{"compound": "Sn3Ge3SeS2Te3 (0 1 0)", "space_group": "Cm", "system": "film thickness 6.2 Å", "method": "PET-OMAD-S (machine-learned potential)", "surface energy [J m-2]": 0.46}
{"compound": "CdHgZnSe3", "space_group": "P3m1", "system": "(11-20) surface, 8.4 Å film", "method": "HSE06", "EA [eV]": 4.10}
{"compound": "ScGa2AlO6", "space_group": "R3", "system": "neutral Al-on-Sc antisite (Al_Sc), 40-atom supercell, elemental reference states", "method": "r2SCAN+D3(BJ)", "ΔE_f [eV]": 1.50}
{"compound": "CSi7 (11-20)", "space_group": "R3m", "system": "film thickness 5.5 Å", "method": "LDA", "remark": "doubtful: it includes the strain energy of another functional's geometry", "surface energy [J m-2]": 1.24}
{"compound": "W2MoSi6", "space_group": "C222", "method": "PET-MAD-S 1.6 (machine-learned potential)", "remark": "without LO-TO splitting", "highest Γ-point phonon frequency [1/cm]": 424}
{"compound": "magnesium diboride", "space_group": "Cmmm", "method": "r2SCAN", "DOS near E_F (about ±0.4 eV) [states/eV per atom]": 0.211}
{"compound": "t-hafnium dioxide (1 0 0)", "system": "film thickness 8.9 Å", "method": "HSE06@PBE", "ionization energy [eV]": 6.25}
{"compound": "beta-indium monoselenide", "system": "ultrathin sheet, number of layers: 3", "method": "HSE06@PBE", "calculated lowest direct bandgap [eV]": 1.430, "experiment": "bulk InSe (P63/mmc): band gap = 1.28 eV"}
{"compound": "ordered Ga0.8Al0.2Bi", "space_group": "Imm2", "method": "PET-OMat-S (machine-learned potential)", "polycrystalline shear modulus in the Voigt-Reuss-Hill approximation [GPa]": 19.39, "VRH Young's modulus [GPa]": 49.28}
{"compound": "Na6SbBi (11-20)", "space_group": "P-6m2", "system": "film thickness 5.4 Å", "method": "PBE+D3", "EA [eV]": 1.89}
{"compound": "ordered Sn0.5Ge0.5S0.5Se0.5", "space_group": "Pm", "system": "In atom occupying a Ge lattice site (In_Ge) (next to 3 S), 1-in-8 replacement", "method": "r2SCAN+rVV10", "ΔE_sub [eV]": -0.29}
{"compound": "ordered Cd0.5Zn0.5S0.5Se0.5", "space_group": "Cm", "system": "neutral interstitial Zn (Zn_i), 36-atom supercell, elemental reference states", "method": "PBE", "ΔE_f [eV]": 1.91}
{"compound": "Ni3Fe (1 0 0)", "space_group": "I4/mmm", "system": "film thickness 3.5 Å", "method": "LDA", "DOS near E_F (about ±0.2 eV) [states/eV per atom]": 1.189, "near-E_F spin polarization [%]": -64.87, "largest on-site spin moment [μ_B]": 2.980}
{"compound": "HfZr2SnSe8", "space_group": "C2/m", "method": "r2SCAN+rVV10", "formation enthalpy [eV atom⁻¹]": -1.26}
{"compound": "PtAs2", "space_group": "C2/m", "system": "(001) surface, 22.1 Å film", "method": "optB88-vdW", "DOS near E_F (about ±0.2 eV) [states/eV per atom]": 0.388}
{"compound": "LaIn3 (1 1 1)", "space_group": "Pm-3m", "system": "film thickness 5.5 Å", "method": "PBE", "nearest-neighbor distance averaged over all atoms [angstrom]": 3.096, "film thickness t from the outermost nuclear positions [angstrom]": 2.826, "minimum interatomic distance [angstrom]": 3.049}
{"compound": "hafnium mononitride", "space_group": "Immm", "method": "PBEsol", "DOS near E_F (about ±0.4 eV) [states/eV per atom]": 0.295, "directionally averaged bare plasma frequency [eV]": 9.383, "direction-averaged ρλ [10⁻¹⁶ Ω m²]": 6.441, "experiment": "HfN (Fm-3m): plasma energy = 7.3 eV (film, 295 K, Drude-Lorentz fit to published optical spectra)"}
{"compound": "CoVP2", "space_group": "P63/mmc", "method": "MACE-MPA-0 (machine-learned potential)", "volume per atom [Å³/atom]": 12.3}
{"compound": "α-cristobalite silicon dioxide (0 0 1)", "space_group": "P43212", "system": "film thickness 15.5 Å", "method": "HSE06@PBE", "calculated band gap [eV]": 5.80, "experiment": "bulk SiO2 (amorphous, fused silica): band gap = 9.0 eV (298 K)"}
{"compound": "MgFe2O3 (0 0 1)", "space_group": "I4/mmm", "system": "film thickness 12.9 Å", "method": "PBEsol", "DOS near E_F (about ±0.2 eV) [states/eV per atom]": 0.499, "near-E_F spin polarization [%]": -88.40, "largest on-site spin moment [μ_B]": 3.354}
{"compound": "beta-thorium(IV) chloride (1 1 0)", "system": "film thickness 17.9 Å", "method": "r2SCAN+rVV10", "ionization energy [eV]": 8.53}
{"compound": "titanium diselenide", "system": "Hf atom occupying a Ti lattice site (Hf_Ti) in a sheet, 14.3% Hf-doped", "method": "PBE", "WF [eV]": 5.33}
{"compound": "YGaO3", "space_group": "C2/m", "method": "HSE06@PBE", "calculated band gap [eV]": 4.67}
{"compound": "ordered ScAl0.5Ga0.5O3", "space_group": "Cm", "method": "PBE", "volume per atom [Å³/atom]": 11.3}
{"compound": "SnGe2S5O", "space_group": "P1", "method": "PBE", "electron effective mass [m0]": 0.43}
{"compound": "ordered Si0.5Ge0.5", "space_group": "P63mc", "system": "Bi atom occupying a Ge lattice site (Bi_Ge) (site 1 of 2), 1-in-16 replacement", "method": "PBEsol", "ΔE_sub [eV]": 1.39}
{"compound": "wurtzite magnesia", "space_group": "P63mc", "system": "neutral vacancy on the Mg sublattice (V_Mg), +2.25% biaxial (0001) strain, 36-atom supercell, O-rich conditions", "method": "MACE-MPA-0 (machine-learned potential)", "remark": "doubtful: it relaxed to a cell whose proportions differ from the given one's by over 8%", "ΔE_f [eV]": 1.73}
{"compound": "ordered Sn0.3Ge0.4Si0.3", "space_group": "Cm", "method": "r2SCAN", "lattice parameter a [angstrom]": 7.192, "b [angstrom]": 4.152, "length of lattice vector c [angstrom]": 17.18}
{"compound": "MgSnN2", "space_group": "P3m1", "system": "(11-20) surface, 6.8 Å film", "method": "LAK", "EA [eV]": 4.57}
{"compound": "TiNbO4", "space_group": "I-4m2", "system": "(100) surface, 7.8 Å film", "method": "PBEsol", "DOS near E_F (about ±0.2 eV) [states/eV per atom]": 0.178}
{"compound": "Ta2WRu (1 1 0)", "space_group": "P4/mmm", "system": "film thickness 9.0 Å", "method": "r2SCAN+SOC", "DOS near E_F (about ±0.2 eV) [states/eV per atom]": 0.795}
{"compound": "lanthanum yttrium oxide", "space_group": "P3m1", "system": "neutral vacancy on the Y sublattice (V_Y), supercell size: 30 atoms", "method": "PBEsol", "calculated largest energy gap near the Fermi level [eV]": 4.030, "calculated gap between the highest occupied and lowest unoccupied levels [eV]": 0.031}